Lu₂Cu₂SrPbSe₆ in No. 38 was studied in PBEsol, where its formation energy equals -1.3 eV per atom. Si substituting for P in InGa2AlP4 in I-4 (1 in 16) was studied in r2SCAN+D3(BJ) (remark: doubtful), where its substitution energy equals 2.2 eV. Within r2SCAN, SrYSe₂F (100) in No. 129 (10.1 Å slab) is found to have a work function of 4.4 eV. The (11-20) surface of HgInPSe in R3m (6.3 Å film) was studied in PBEsol, where its electron affinity equals 4.3 eV. Within TM, Bi substituting for As in BaHfAs2O8 in P-3 (25% Bi) is found to have a theoretical gap between filled and empty levels of 1.801 eV. RbGeVCl₆ in No. 149 was studied in HSE06, where its net magnetic moment equals 0.2 μB per atom. Within r2SCAN, Zn substituting for Li (site 1 of 2) in Li2PbGeCl6 in R3 (1 in 6) is found to have a net spin moment of the cell of 1 μB and a largest spin moment on one atom of 0.385 μB. HfSn₂SiO₈ in No. 71 was studied in r2SCAN+D3(BJ), where its formation energy equals -2.5 eV per atom. Pt₂CuAl₃ in No. 123 was studied in r2SCAN, where its theoretical band gap equals 0.0 eV. The neutral point defect V_Al (site 2 of 3) in GaAl₅P₆ in No. 146 (48-atom host supercell) was studied in evGW0@r2SCAN, where its theoretical widest gap near the Fermi level equals 1.479 eV and its theoretical gap between filled and empty levels equals 0.857 eV. NbRuCu (110) in No. 107 (9.1 Å slab) was studied in r2SCAN, where its mean distance to the nearest neighbour equals 2.558 Å, its distance between the film's outermost nuclei equals 7.014 Å and its shortest distance between two atoms equals 2.479 Å. Within r2SCAN+rVV10, GeBi₂Te₄ in No. 12 is found to have a volume of 33 Å³ per atom. As measured, GeBi2Te4 (R-3m) has a volume of 29.61 Å³/atom (diffraction).